Computed values

When Ga₅AlN₂P₄ (#156) is calculated with r2SCAN, the lowest optical phonon at the zone centre (negative if imaginary) is 53.30 cm⁻¹. When CaMgO₂ (calcium magnesium oxide) (#59) (+0.8% biaxial strain in the (001) plane) is calculated with r²SCAN+D3(BJ)-ATM, the lowest optical phonon at the zone centre (negative if imaginary) is 77.59 cm⁻¹, the mean electronic relative permittivity is 3.372 and the long-wavelength refractive index (mean over directions) is 1.836. When RbKSc₂S₄ (rubidium potassium scandium sulfide) (#187) is calculated with PET-OMAD-S (machine-learned potential), the lowest optical phonon at the zone centre (negative if imaginary) is 59.16 cm⁻¹. We ran r2SCAN on Heusler FeCo₂Ge (+1.2% uniaxial strain along [110]) and found that its lowest optical phonon at the zone centre (negative if imaginary) is 206.6 cm⁻¹. We ran SevenNet-0 (machine-learned potential) on Cs₃OI (#221) and found that its lowest optical phonon at the zone centre (negative if imaginary) is 24.85 cm⁻¹. When Cu2GeO2 (C2/c) is calculated with PET-MAD-S 1.6 (machine-learned potential), the lowest optical phonon at the zone centre (negative if imaginary) is 25.28 cm⁻¹. We ran r²SCAN+D4 on CuBC₄N₄ (#215) (-4.5% uniaxial strain along [001]) and found that its lowest optical phonon at the zone centre (negative if imaginary) is 73.55 cm⁻¹, its mean electronic relative permittivity is 3.151, its long-wavelength refractive index (mean over directions) is 1.775 and its birefringence (extraordinary less ordinary index) is -0.048. We ran PET-MAD-S 1.6 (machine-learned potential) on YNbS₄ (yttrium niobium sulfide) (#13) and found that its lowest optical phonon at the zone centre (negative if imaginary) is 86.58 cm⁻¹. We ran r2SCAN on the Ti-Pd compound TiPd₅ (#65) and found that its lowest optical phonon at the zone centre (negative if imaginary) is 118.2 cm⁻¹. We ran PET-OMat-S+D3(BJ) (machine-learned potential) on ScTaO4 (C2/c) (-1.2% biaxial strain in the (001) plane) and found that its lowest optical phonon at the zone centre (negative if imaginary) is 120.9 cm⁻¹. When HfNb₂S₆ (hafnium niobium sulfide) (#162) is calculated with HSE06+D3(BJ), the lowest optical phonon at the zone centre (negative if imaginary) is 100.0 cm⁻¹. We ran HSE06 on Zr2Mg (I4/mmm) (on the lattice of Zr2Cd) and found that its lowest optical phonon at the zone centre (negative if imaginary) is 154.9 cm⁻¹. When YHBr₂ (#194) (+1.2% biaxial strain in the (0001) plane) is calculated with rVV10, the lowest optical phonon at the zone centre (negative if imaginary) is 20.91 cm⁻¹. We ran HSE06 on ordered Sn₀.₇₅Ge₀.₂₅O₂ (#115) (at 2.5 GPa) and found that its lowest optical phonon at the zone centre (negative if imaginary) is 55.23 cm⁻¹. We ran PBEsol on ZnSnP₂ (zinc tin phosphide) (#115) (at 8 GPa) and found that its lowest optical phonon at the zone centre (negative if imaginary) is 56.86 cm⁻¹, its mean lattice thermal conductivity at 300 K is 42.45 W/(m K), its lattice thermal conductivity across the c axis at 300 K is 44.05 W/(m K), its lattice thermal conductivity along the c axis at 300 K is 39.27 W/(m K) and its mean lattice thermal conductivity at 300 K with a single isotope of each element is 48.92 W/(m K). Experimentally, ZnSnP2 (I-42d) at ambient pressure has a thermal conductivity of 4.2 W/(m K) (polycrystal, 300 K, flash thermal diffusivity). We ran HSE06 on HfCuSi₂ (hafnium copper silicide) (#129) (-1.2% biaxial strain in the (001) plane) and found that its lowest optical phonon at the zone centre (negative if imaginary) is 109.7 cm⁻¹. We ran PET-MAD-S 1.6 (machine-learned potential) on NbW₂Si₆ (niobium tungsten silicide) (#21) and found that its lowest optical phonon at the zone centre (negative if imaginary) is 157.4 cm⁻¹. We ran r2SCAN on the Hf-Nb-Pd-In compound HfNb₃PdIn (#1) and found that its lowest optical phonon at the zone centre (negative if imaginary) is 54.45 cm⁻¹. We ran HSE06 on Na4TlI5 (Immm) and found that its lowest optical phonon at the zone centre (negative if imaginary) is 25.05 cm⁻¹. We ran HSE06 on the Ti-Pt-Al compound TiPtAl (#194) (+2.4% uniaxial strain along [11-20]) and found that its lowest optical phonon at the zone centre (negative if imaginary) is 83.42 cm⁻¹. We ran PBEsol on Hg₃SSe₂ (#119) and found that its lowest optical phonon at the zone centre (negative if imaginary) is 19.70 cm⁻¹. We ran HSE06 on the Mg-Sc-Cu compound MgScCu₂ (#225) and found that its lowest optical phonon at the zone centre (negative if imaginary) is 92.05 cm⁻¹. We ran PBEsol on the In-Sn compound In₃Sn (#221) and found that its lowest optical phonon at the zone centre (negative if imaginary) is 42.93 cm⁻¹. We ran HSE06 on In2Ga4PAs5 (Pmm2) (-3.6% uniaxial strain along [001]) and found that its lowest optical phonon at the zone centre (negative if imaginary) is 53.79 cm⁻¹.